Computed values

As measured, TaN (P-6m2) has a bulk modulus of 351 GPa (powder, in situ high-pressure X-ray diffraction). At the PET-OMAD-S (machine-learned potential) level, WC-type TaN shows a K0 of 315 GPa.
According to PET-OMat-S+D3(BJ) (machine-learned potential), WSSe in #187 has a cell volume per atom of 18.7 Å^3/atom.